Computed values

With PET-MAD-S 1.6 (machine-learned potential), we obtain for MgPb4S5 in #166 (under an applied pressure of 2 GPa) an average volume per atom of 24.1 Å^3/atom.

Calculations on Rh2CaGe2 in #139 with MACE-MPA-0 (machine-learned potential) yield an average volume per atom of 18.4 Å^3/atom.

With r²SCAN, we obtain for ordered Cd0.8Zn0.2S in #119 an average volume per atom of 24.1 Å^3/atom.

Calculations on PtZrTiS6 in #156 with r2SCAN+D3(BJ) yield an average volume per atom of 20.2 Å^3/atom.

When NiBa2TeO6 (R-3m) is measured, the volume is 13.87 Å³/atom (diffraction). Calculations on NiBa2TeO6 in #225 with r²SCAN (remark: not the ground state) yield an average volume per atom of 13.3 Å^3/atom.

Calculations on Pb2BO3Br in #150 with PET-OMAD-S (machine-learned potential) yield an average volume per atom of 20.4 Å^3/atom.

When LiF (Fm-3m) is measured, the volume is 8.17 Å³/atom (diffraction). With r²SCAN, we obtain for wurtzite lithium fluoride an average volume per atom of 9.8 Å^3/atom.

In experiments on unstrained SiO2 (P3221), the volume is 12.55 Å³/atom (diffraction). Calculations on silica (SiO2) in #14 (biaxially strained by -1.5% in the (100) plane) with MACE-MPA-0 (machine-learned potential) (remark: doubtful: the cells may differ in a second way, such as a distortion that only some of them made, so their differences needn't come from the stated change) yield an average volume per atom of 15.3 Å^3/atom.

With SCAN, we obtain for Al2AuAgO4 in #187 an average volume per atom of 10.9 Å^3/atom.

With AM05, we obtain for FeRuTiSc in #216 an average volume per atom of 14.2 Å^3/atom.

Calculations on KHClI in #6 (under an applied pressure of 4 GPa) with r²SCAN yield an average volume per atom of 25.1 Å^3/atom.

With r²SCAN, we obtain for HgPdYGe2 in #22 an average volume per atom of 19.7 Å^3/atom.

Calculations on ordered Mg0.5Zn0.5O in #129 (under an applied pressure of 4 GPa) with SevenNet-0 (machine-learned potential) yield an average volume per atom of 9.7 Å^3/atom.

With HISS+SOC, we obtain for WRuAl in P3112 an average volume per atom of 14.3 Å^3/atom.

With LDA, we obtain for SnPb2STeSe in #44 an average volume per atom of 27.4 Å^3/atom.

With PET-OMAD-S (machine-learned potential), we obtain for SnCd2S3 in #164 an average volume per atom of 21.0 Å^3/atom.

Calculations on SnPdBaSi2 in #107 with SevenNet-l3i5 (machine-learned potential) yield an average volume per atom of 22.9 Å^3/atom.

Calculations on Ga2SbBi in #115 with r²SCAN yield an average volume per atom of 30.4 Å^3/atom.

Calculations on ordered Cd0.25Zn0.75Te in #115 (biaxially strained by +0.8% in the (001) plane) with r²SCAN yield an average volume per atom of 30.4 Å^3/atom.

With r²SCAN, we obtain for YScIn2N4 in I4/mmm an average volume per atom of 12.9 Å^3/atom.

Calculations on MgCaSe2 in #123 with PET-OMAD-S (machine-learned potential) yield an average volume per atom of 23.0 Å^3/atom.

Calculations on Hf2TiTe3H6 in Cm with GGA-PBEsol yield an average volume per atom of 12.8 Å^3/atom.

With MACE-MPA-0 (machine-learned potential), we obtain for Cu2ScLaO2Te2 in #99 an average volume per atom of 19.2 Å^3/atom.

With BLYP, we obtain for V3C2 in #167 an average volume per atom of 10.7 Å^3/atom.